Calculated properties

[B3LYP] villiaumite (sodium fluoride), at 3 GPa: calculated Eg^dir = 9.013 eV; vs measured: NaF (NaCl structure, Fm-3m) at ambient pressure: band gap = 11.6 eV
[GW (G0W0 from PBE)] wurtzite boron monophosphide: calculated Eg^dir = 3.607 eV; vs measured: BP (F-43m): smallest direct gap = 4.25 eV (film, photo- and electroreflectance)
[B3PW91] tetragonal InAlP₂ (P4̄m2, no. 115): calculated Eg^dir = 2.953 eV; vs measured: Al0.5In0.5P (alloy, F-43m): smallest direct gap = 2.69 eV (film, 5 K)
[PBE+D3(BJ)] 2H-stannic sulfide, -1.5% biaxial strain in the (0001) plane, other dimensions held: calculated Eg^dir = 1.887 eV; vs measured: unstrained SnS2 (P-3m1): smallest direct gap = 2.88 eV (optical measurement)
[GW (G0W0 from PBE)] sphalerite (zinc monosulfide): calculated Eg^dir = 3.359 eV; vs measured: band gap = 3.84 eV (β, zincblende)
[HSE06] tetragonal MgZnO₂ (P4/mmm, no. 123), +0.8% biaxial strain in the (110) plane: calculated Eg^dir = 4.544 eV; vs measured: MgZnO2 (alloy, P63mc): band gap = 4.5 eV (film)
[WC] cubic BAs (F-43m), -1.5% biaxial strain in the (001) plane: calculated Eg^dir = 3.168 eV; vs measured: unstrained BAs (zinc blende, F-43m): smallest direct gap = 4.12 eV (300 K, spectroscopic ellipsometry)
[PBEsol] delafossite ScCuO2 (R-3m): calculated Eg^dir = 2.208 eV; vs measured: optical gap = 3.88 eV (3-layer polytype, powder, UV-vis absorption spectra)